Simulation summary

formula  space group  case  method  remark  result  observed
GaSn3Sb  C2/m  -  r2SCAN+rVV10  -  shear modulus 27 GPa; Young's modulus 69 GPa  -
BaZrSnO5  R3m  -  r²SCAN  -  formation energy -2.90 eV per atom  -
MnTcO3  R3c  transition: Néel  HSE06 fit to orders  -  mean-field Néel temperature by the fit to orders in HSE06 533 K; Curie-Weiss temperature by the fit to orders in HSE06 -617 K; magnon bandwidth by the fit to orders in HSE06 110 meV; magnon speed by the fit to orders in HSE06 10.5 km/s  -
Ga3TiO6  Cmcm  -  r2SCAN+U  -  calculated least direct gap 2.76 eV  -
(011)-oriented GeSiO4 surface  P2/c  -  r²SCAN  -  surface energy 1.53 J/m²  -
Ti2MoCr  Pmma  -  PET-OMat, harmonic, on a structure that the potential relaxed and DFT didn't  -  lowest optical phonon at Γ (negative if imaginary) by a learned potential 99 cm⁻¹; highest phonon at Γ without the LO shift by a learned potential 292 cm⁻¹; lowest phonon among the waves that double the cell (negative if imaginary) by a learned potential 51 cm⁻¹; most imaginary phonon (negative, or 0 if there is none) by a learned potential 0 cm⁻¹; top of the phonon spectrum by a learned potential 306 cm⁻¹; mean phonon frequency by a learned potential 191 cm⁻¹  -
CuIn3Te5  Fdd2  -  r2SCAN+rVV10  -  volume 33.0 Å³ per atom  -
Pd3Si  Pm-3m  -  the learned potential PET-MAD, at its own relaxed structure and not DFT's  -  volume in a learned potential, at its own relaxed structure 14.14 Å³ per atom; formation energy in a learned potential, at its own relaxed structures -0.410 eV per atom; energy above rivals in a learned potential, at its own relaxed structures 199 meV per atom  Pd3Si (Pnma): formation enthalpy -252.3 kJ/mol
Ca2SiO4  P-42m  -  DD-r2SCANH  -  excess of the least direct gap over the band gap by DD-r2SCANH 0.03 eV  -
CaSnO2(C2O4)  Cmmm  -  r²SCAN  -  formation energy -1.78 eV per atom  -
LaCrC2  P6_3/mmc  -  r²SCAN  -  magnetic moment 0.00 μB per atom  -
Mg2NbN3  Amm2  -  DD-r2SCANH with spin-orbit coupling  -  calculated band gap 3.44 eV  -
Pt2Al  Pnma  spin polarization neglected  r²SCAN  -  formation energy -0.91 eV per atom  Pt2Al (Pmma): formation enthalpy -264 kJ/mol (quoted from the de Boer 1988 and Pretorius 1991 compilations)
CdGeN2  I-42d  light: 520, lifetime: 1, gap: HSE06, bands: semilocal, hole mobility: 8  a photovoltaic cell's simulation (drift-diffusion from r2SCAN+rVV10 and HSE06, with an input set by hand)  with an input set by hand  cell efficiency under the laser at 520 nm 50.8 %; open-circuit voltage under the laser at 520 nm 1.59 V; short-circuit current per watt under the laser at 520 nm 411 mA/W; fill factor under the laser at 520 nm 78 %  -
V4WO9  P-1  -  r2SCAN+U  -  calculated band gap 1.07 eV  -
zircon-type ZrSiO4  -  -  QSGW with the vertex  -  band gap by QSGW with the vertex 8.11 eV; least direct gap by QSGW with the vertex 8.42 eV  band gap 6.5 eV (body-centred tetragonal, approximate experimental value)